DFT results

compound & space group & system & functional & remark & result & measured \\
\hline
chromium diboride & No. 194 & with the lattice vectors of WB$_{2}$ & r2SCAN+rVV10 & - & second-order elastic constant C$_{33}$ 326.9 GPa; second-order elastic constant C$_{44}$ 132.2 GPa; ν$_{H}$ 0.086; isotropic aggregate V$_{P}$ 8.851 km/s; transverse sound velocity v$_{t}$ of the polycrystalline aggregate 5.958 km/s; Θ$_{D}$ (elastic) 927.9 K & unstrained CrB2 (P6/mmm): Poisson's ratio = 0.206 (single crystal, 300 K, rectangular parallelepiped resonance), Debye temperature = 545 K (calorimetric, low-temperature specific heat) \\
zinc-blende CdSe & F-43m & - & revPBE+D3(BJ) & without LO-TO splitting & highest Γ-point phonon frequency 170 1/cm & zone-centre TO phonon = 169 cm⁻¹ (zincblende, 300 K) \\